{"compound": "F3Ga4N3", "space_group": "C2", "method": "DFT (PBEsol)", "density [g/cc]": 5.827, "avg. NN distance rNN [Å]": 1.948, "length of lattice vector a [Å]": 9.693, "lattice parameter b [Å]": 4.813, "lattice parameter c [Å]": 5.356, "β (conventional cell) [degrees]": 120.5}
{"compound": "Co3O4", "space_group": "Fd-3m", "system": "+1.5% biaxial strain in the (001) plane", "method": "DFT (PBE)", "remark": "doubtful", "density [g/cc]": 6.151, "avg. NN distance rNN [Å]": 1.893, "shortest O nearest-neighbour distance [Å]": 1.879, "maximum distance from O to its first-shell neighbors [Å]": 1.940, "strain perpendicular to the (001) plane [%]": -2.619, "experiment": "unstrained Co3O4 (cubic, Fd-3m): density 6.07 g/cm³ (298 K)"}
{"compound": "rock salt GeSe", "method": "DFT (PBEsol)", "density [g/cc]": 5.856, "avg. NN distance rNN [Å]": 2.780, "length of lattice vector a [Å]": 5.561, "⟨dNN⟩ (Se site, 6-fold coordination) [Å]": 2.780, "experiment": "a = 5.73 Å (high-temperature cubic B1); GeSe (Pnma): density 5.6 g/cm³"}
{"compound": "Cs3O8Ta", "space_group": "I-42m", "method": "DFT (r2SCAN)", "density [g/cc]": 5.117, "avg. NN distance rNN [Å]": 1.918, "length of lattice vector a [Å]": 7.442, "lattice parameter c [Å]": 8.291, "avg. 1NN shell distance (Cs site) [Å]": 3.221, "experiment": "a = 7.394 Å (powder X-ray diffraction)"}
{"compound": "MoO6Te", "space_group": "I4/m", "method": "DFT (PBEsol)", "density [g/cc]": 5.074, "avg. NN distance rNN [Å]": 1.889, "length of lattice vector a [Å]": 5.254, "lattice parameter c [Å]": 7.576, "⟨dNN⟩ (Te site, 5-fold coordination) [Å]": 1.907}
{"compound": "Cs2SeBr6", "space_group": "Fm-3m", "method": "DFT (PBEsol)", "density [g/cc]": 4.499, "avg. NN distance rNN [Å]": 2.843, "length of lattice vector a [Å]": 10.68, "⟨dNN⟩ (Cs site, 12-fold coordination) [Å]": 3.776}
{"compound": "S3Sb4Te3", "space_group": "R3m", "method": "PBE+D3(BJ)", "density [g/cc]": 5.897, "avg. NN distance rNN [Å]": 2.873, "length of lattice vector a [Å]": 4.074, "lattice parameter c [Å]": 56.77, "⟨dNN⟩ (Sb site, 6-fold coordination) [Å]": 2.893}
{"compound": "Y2O3", "space_group": "P21/m", "method": "DFT (r2SCAN)", "density [g/cc]": 5.471, "avg. NN distance rNN [Å]": 2.254, "length of lattice vector a [Å]": 9.102, "lattice parameter b [Å]": 3.384, "lattice parameter c [Å]": 9.282, "β (conventional cell) [degrees]": 106.5, "experiment": "Y2O3 (Ia-3): density 5.01 g/cm³ (theoretical density)"}
{"compound": "Cd2ZnN2", "space_group": "I4/mmm", "method": "DFT (PBEsol)", "density [g/cc]": 7.303, "avg. NN distance rNN [Å]": 2.064, "length of lattice vector a [Å]": 3.377, "lattice parameter c [Å]": 12.69, "⟨dNN⟩ (Cd site, 5-fold coordination) [Å]": 2.404}
{"compound": "AgInLa6", "space_group": "P-6m2", "method": "DFT (PBEsol)", "density [g/cc]": 7.374, "avg. NN distance rNN [Å]": 3.301, "length of lattice vector a [Å]": 7.098, "lattice parameter c [Å]": 5.450, "⟨dNN⟩ (La site, 12-fold coordination) [Å]": 3.495}
{"compound": "Hf2N3Ti", "space_group": "C2/m", "system": "C2/m order", "method": "DFT (PBE)", "density [g/cc]": 11.18, "avg. NN distance rNN [Å]": 2.212, "length of lattice vector a [Å]": 5.463, "lattice parameter b [Å]": 9.476, "lattice parameter c [Å]": 5.443, "β (conventional cell) [degrees]": 109.5}
{"compound": "CoFePtNi9", "space_group": "P4mm", "method": "DFT (PBE)", "density [g/cc]": 10.17, "avg. NN distance rNN [Å]": 2.484, "length of lattice vector a [Å]": 3.582, "lattice parameter c [Å]": 10.67, "⟨dNN⟩ (Co site, 12-fold coordination) [Å]": 2.497}
{"compound": "Bi2LiNaO6", "space_group": "R3", "method": "DFT (PBEsol)", "density [g/cc]": 7.164, "avg. NN distance rNN [Å]": 2.113, "length of lattice vector a [Å]": 5.529, "lattice parameter c [Å]": 14.29, "⟨dNN⟩ (Bi site, 6-fold coordination) [Å]": 2.128}
{"compound": "CoNiSi4", "space_group": "R-3m", "method": "DFT (PBE)", "density [g/cc]": 4.869, "avg. NN distance rNN [Å]": 2.316, "length of lattice vector a [Å]": 3.810, "lattice parameter c [Å]": 18.71, "⟨dNN⟩ (Ni site, 8-fold coordination) [Å]": 2.353}
{"compound": "CdO6Sn2Sr", "space_group": "R3", "method": "DFT (PBEsol)", "density [g/cc]": 6.397, "avg. NN distance rNN [Å]": 2.120, "length of lattice vector a [Å]": 5.556, "lattice parameter c [Å]": 15.54, "⟨dNN⟩ (Sr site, 6-fold coordination) [Å]": 2.501}
{"compound": "WCoAs", "space_group": "P4/nmm", "method": "DFT-LDA", "density [g/cc]": 13.48, "avg. NN distance rNN [Å]": 2.342, "length of lattice vector a [Å]": 3.596, "lattice parameter c [Å]": 6.053, "⟨dNN⟩ (W site, 9-fold coordination) [Å]": 2.712}
{"compound": "InO8SbSi2", "space_group": "I-4m2", "method": "DFT (PBEsol)", "density [g/cc]": 5.411, "avg. NN distance rNN [Å]": 1.717, "length of lattice vector a [Å]": 6.544, "lattice parameter c [Å]": 6.030, "⟨dNN⟩ (Sb site, 8-fold coordination) [Å]": 2.136}
{"compound": "InAl3Sb4", "space_group": "R3m", "method": "DFT (PBE)", "density [g/cc]": 4.469, "avg. NN distance rNN [Å]": 2.714, "length of lattice vector a [Å]": 4.475, "lattice parameter c [Å]": 43.88, "⟨dNN⟩ (Sb site, 4-fold coordination) [Å]": 2.742}
{"compound": "double perovskite AgAsCl6Cs2", "space_group": "Fm-3m", "system": "-1.2% uniaxial strain along [001]", "method": "DFT (PBE)", "density [g/cc]": 3.738, "avg. NN distance rNN [Å]": 2.785, "shortest Cs nearest-neighbour distance [Å]": 3.723, "maximum distance from Cs to its first-shell neighbors [Å]": 3.753, "average transverse strain [%]": 0.463}
{"compound": "Ca3SiSe", "space_group": "Imma", "method": "DFT (r2SCAN)", "density [g/cc]": 2.441, "avg. NN distance rNN [Å]": 2.849, "length of lattice vector a [Å]": 7.419, "lattice parameter b [Å]": 11.41, "lattice parameter c [Å]": 7.310, "⟨dNN⟩ (Se site, 6-fold coordination) [Å]": 2.880}
{"compound": "C4Nb2RuW", "space_group": "Pmm2", "method": "DFT (PBEsol)", "density [g/cc]": 10.18, "avg. NN distance rNN [Å]": 2.196, "length of lattice vector a [Å]": 2.828, "lattice parameter b [Å]": 2.929, "lattice parameter c [Å]": 10.21, "⟨dNN⟩ (Ru site, 6-fold coordination) [Å]": 2.197}
{"compound": "Ba2Si", "space_group": "Fm-3m", "system": "-0.75% biaxial strain in the (001) plane", "method": "DFT (PBEsol)", "density [g/cc]": 4.232, "avg. NN distance rNN [Å]": 3.379, "shortest Ba nearest-neighbour distance [Å]": 3.379, "maximum distance from Ba to its first-shell neighbors [Å]": 3.379, "strain perpendicular to the (001) plane [%]": 0.371}
{"compound": "BiKO2", "space_group": "R-3m", "method": "DFT (PBE)", "density [g/cc]": 6.491, "avg. NN distance rNN [Å]": 2.542, "length of lattice vector a [Å]": 3.621, "lattice parameter c [Å]": 18.93, "⟨dNN⟩ (K site, 6-fold coordination) [Å]": 2.803}
{"compound": "TaW4", "space_group": "Fmmm", "method": "DFT (PBE)", "density [g/cc]": 18.50, "avg. NN distance rNN [Å]": 2.750, "length of lattice vector a [Å]": 3.200, "lattice parameter b [Å]": 4.540, "lattice parameter c [Å]": 22.65, "⟨dNN⟩ (W site, 8-fold coordination) [Å]": 2.770}
{"compound": "Hf4S4SeTe3", "space_group": "R3m", "method": "DFT (PBEsol)", "density [g/cc]": 6.995, "avg. NN distance rNN [Å]": 2.619, "length of lattice vector a [Å]": 7.561, "lattice parameter c [Å]": 18.76, "avg. 1NN shell distance (Hf site) [Å]": 2.646}
{"compound": "CaCuFe4O8", "space_group": "R3m", "method": "DFT (PBE)", "density [g/cc]": 4.919, "avg. NN distance rNN [Å]": 1.933, "length of lattice vector a [Å]": 5.820, "lattice parameter c [Å]": 15.71, "⟨dNN⟩ (Cu site, 4-fold coordination) [Å]": 1.992}
{"compound": "Al4CuW", "space_group": "Cmme", "method": "DFT (PBEsol)", "density [g/cc]": 6.082, "avg. NN distance rNN [Å]": 2.566, "length of lattice vector a [Å]": 5.052, "lattice parameter b [Å]": 8.942, "lattice parameter c [Å]": 8.589, "⟨dNN⟩ (W site, 2-fold coordination) [Å]": 2.526}
{"compound": "NiPd", "space_group": "R-3m", "method": "DFT (PBEsol)", "density [g/cc]": 10.78, "avg. NN distance rNN [Å]": 2.588, "length of lattice vector a [Å]": 2.653, "lattice parameter c [Å]": 12.51, "⟨dNN⟩ (Pd site, 12-fold coordination) [Å]": 2.620}
{"compound": "Pb3Se3SnTe", "space_group": "Cm", "method": "DFT (PBE)", "density [g/cc]": 7.284, "avg. NN distance rNN [Å]": 2.975, "length of lattice vector a [Å]": 9.026, "lattice parameter b [Å]": 8.903, "lattice parameter c [Å]": 6.269, "β (conventional cell) [degrees]": 90.28}
{"compound": "As2GeS4", "space_group": "Pnma", "method": "DFT (PBE)", "density [g/cc]": 3.601, "avg. NN distance rNN [Å]": 2.364, "length of lattice vector a [Å]": 9.819, "lattice parameter b [Å]": 3.659, "lattice parameter c [Å]": 18.01, "⟨dNN⟩ (Ge site, 6-fold coordination) [Å]": 2.819}
{"compound": "cubic perovskite CaCl3Cs", "system": "+3% biaxial strain in the (110) plane", "method": "DFT (PBE)", "density [g/cc]": 2.739, "avg. NN distance rNN [Å]": 2.966, "shortest Ca nearest-neighbour distance [Å]": 2.745, "maximum distance from Ca to its first-shell neighbors [Å]": 2.814, "strain perpendicular to the (110) plane [%]": -2.175, "experiment": "unstrained CaCl3Cs (Pm-3m): density 2.9 g/cm³"}
{"compound": "wurtzite CdS", "method": "DFT (PBE)", "density [g/cc]": 4.584, "avg. NN distance rNN [Å]": 2.570, "length of lattice vector a [Å]": 4.204, "lattice parameter c [Å]": 6.840, "⟨dNN⟩ (S site, 4-fold coordination) [Å]": 2.571, "experiment": "density 4.83 g/cm³ (hexagonal, 293 K), a = 5.83 Å"}